* MgSiBi2 (#156): r2SCAN+rVV10 theoretical band gap 0.00 eV
* SiWO5 (#6), (001) plane strained biaxially by +1.5%: PBEsol (remark: doubtful) directionally averaged hole effective mass (harmonic mean) 3.522 m_0
* PbCd2SSe2 (#119), in the Cd2HgSSe2 lattice: PBE0 theoretical smallest direct gap 2.373 eV
* NiPt (P-6m2): PBE N(E) within ~0.2 eV of EF 1.774 states/eV per atom, mean Fermi velocity ⟨vF⟩ 2.460 10⁵ m/s, spin polarization near the Fermi level -75.72 %, largest local magnetic moment (spin contribution) 0.856 μ_B [experimental value: Ni0.5Pt0.5 (alloy, Fm-3m): ordered moment = 0.28 μB (for Ni, magnetic diffuse neutron scattering)]
* LaTiO2Se (P4/mmm): r2SCAN+rVV10 N(E) within ~0.2 eV of EF 0.372 states/eV per atom
* Al3Ni (#166): PBE N(E) within ~0.2 eV of EF 0.318 states/eV per atom, mean Fermi velocity ⟨vF⟩ 6.608 10⁵ m/s
* trigonal Te (#152), (0001) plane strained biaxially by +1.5%: PBE+D3(BJ) volume 32.7 Å³ per atom [experimental value: unstrained Te (P3121): volume = 34.00 Å³/atom (diffraction)]
* L10 NiCo: SevenNet-0 (machine-learned potential) (remark: without LO-TO splitting) highest-frequency Γ mode without LO–TO splitting 265 cm-1
* rock-salt SnSe (Fm-3m): optB88-vdW arithmetic mean of the Voigt and Reuss shear moduli 28.71 GPa, Hill-averaged Young's modulus 71.91 GPa, c11 123.0 GPa, c12 11.07 GPa, c44 17.73 GPa, Poisson's ratio (Voigt–Reuss–Hill average) 0.252 [experimental value: SnSe (α, Pnma): shear modulus = 16 GPa, Young's modulus = 39 GPa, Poisson's ratio = 0.22]
* InHF2 (#123): GW (G0W0 from PBE) theoretical smallest direct gap 4.484 eV
* cubic K2SiF6 (Fm-3m), -0.8% uniaxial strain along [001]: r2SCAN+D3(BJ) (remark: doubtful) directionally averaged hole effective mass (harmonic mean) 6.347 m_0
* Cr2SbTe (#187): r2SCAN volume 22.3 Å³ per atom
* ordered In0.25Ga0.75Sb (#115): PBEsol (remark: doubtful: the k-mesh, or the interpolation on it, may be too coarse) arithmetic mean of the Voigt and Reuss shear moduli 21.25 GPa, Hill-averaged Young's modulus 55.70 GPa, c11 72.59 GPa, c12 37.82 GPa, Poisson's ratio (Voigt–Reuss–Hill average) 0.311, empirical Vickers hardness estimate 3.209 GPa
* Cr2AgK3O8 (#164): PBEsol frequency of the lowest Γ-point optical mode (negative values denote imaginary frequencies) 10.39 cm-1
* CoAg (Amm2): PBEsol magnetization M 0.86 μB per atom
* pyrochlore In2Ge2O7, (110) plane strained biaxially by +0.5%: PBE volume 11.0 Å³ per atom [experimental value: unstrained In2Ge2O7 (C2/m): volume = 12.73 Å³/atom (300 K, diffraction)]